Simulation summary

Cs2U2O7 in C2/m, neutral O vacancy (4-fold site), 33-atom cell by PBEsol -> mean outward relaxation of the nearest neighbours around the defect 0.202 angstrom, largest displacement of a host atom 0.394 angstrom
Ti2In2N in R-3m, (11-20) surface, 9.4 Å film by r2SCAN -> nearest-neighbor distance averaged over all atoms 2.351 angstrom, film thickness measured between the outermost atomic centers 8.172 angstrom, shortest interatomic distance 1.935 angstrom
Ba2YO3F in P4/nmm by r2SCAN -> electron effective mass 0.69 m_0
1T-ZrTe2 in #164, Na_Zr center, 1 in 9 by vdW-DF3-opt1 -> density of states N(E) averaged over approximately EF ± 0.4 eV 0.403 states/eV per atom
Nb4B2SnGe in P-6m2, (11-20) surface, 6.5 Å film by r²SCAN+SOC (remark: doubtful: it includes the strain energy of another functional's geometry) -> specific surface energy 2.51 J m-2
NbZrN (101) in #129, 9.1 Å film by PET-OMat-S (machine-learned potential) -> specific surface energy 2.16 J m-2
VTaO5 in #62, Al_V center, 1 in 4 by r2SCAN (remark: doubtful) -> cell spin magnetic moment 2 Bohr magnetons
stannite SnCdCu2Se4 in #121, P_Se center, 1 in 16 by PET-MAD-S 1.6+D3(BJ) (machine-learned potential) -> substitution energy E_sub 0.94 eV
ordered Cd0.8Zn0.2Te (100) in #82, 10.1 Å film by HSE06 -> nearest-neighbor distance averaged over all atoms 2.691 angstrom, film thickness measured between the outermost atomic centers 9.628 angstrom, shortest interatomic distance 2.563 angstrom
Au4YCa3 in #229, neutral O_i center, 32-atom cell, from the pure elements by r²SCAN+rVV10 -> formation enthalpy -3.59 eV
MgGeO3 in #11 by MACE-MPA-0+D3(BJ) (machine-learned potential) -> bulk modulus B0 63 GPa [experiment: MgGeO3 (ilmenite, R-3): bulk modulus 187 GPa]
SnPd2Sc2 (100) in #127, 3.7 Å film by PET-OMAD-S (machine-learned potential) -> specific surface energy 1.44 J m-2